Q: What does WC give for TaTiZr₄N₆ (space group Amm2, #38)?
A: The N(E) within ~0.4 eV of E_F is 0.341 states/eV per atom.

Q: What does HSE06 give for elemental gallium (space group Pm-3n, #223)?
A: The volume per atom is 18.9 Å³/atom.
When Ga (Cmcm) is measured, the volume is 18.63 Å³/atom (220 K, diffraction).

Task: estimate the PBEsol result for HgZnSSe (space group R3m) (+3% biaxial strain in the (0001) plane, other dimensions held).
Answer: calculated E_gap 0.00 eV

Task: estimate the PBEsol result for InNiRhMn (space group Pmmm, #47) (remark: without LO-TO splitting).
Answer: ω_max(Γ) 246 cm^-1